First-principles data

1. Sm₃AgSiS₇ (P6₃): r2SCAN density 5.23 g/cm³, energy above competing phases -20 meV/atom
2. ZnCrMoS₄ (Imm2): r2SCAN density 4.44 g/cm³, energy above competing phases 71 meV/atom, cohesive energy 4.12 eV/atom
3. CsBaF₃ (R3̄): r2SCAN density 4.14 g/cm³, cohesive energy 4.65 eV/atom
4. MnSn2F6 (P21/c): r²SCAN+U density 4.02 g/cm³, energy above competing phases 23 meV/atom
5. hexagonal La2O3 (P-3m1): r²SCAN+rVV10 density 6.66 g/cm³, energy above competing phases -452 meV/atom, cohesive energy 7.12 eV/atom; vs observed: density 6.51 g/cm³ (hexagonal, X-ray), cohesive energy 7.03 eV per atom (with the zero-point motion left in, extrapolated to 0 K, from enthalpies of formation and atomisation)
6. tungstenite (tungsten disulphide) (P6₃/mmc): r²SCAN+D4 density 7.53 g/cm³, energy above competing phases -921 meV/atom; vs observed: density 7.6 g/cm³ (hexagonal, 298 K)
7. half-Heusler MgNiSb: PBE density 6.02 g/cm³, energy above competing phases -105 meV/atom, cohesive energy 3.39 eV/atom, states at Fermi level 0.50 per eV per atom
8. BeCO3 (I41/acd): r2SCAN density 2.23 g/cm³, energy above competing phases 9 meV/atom, cohesive energy 6.04 eV/atom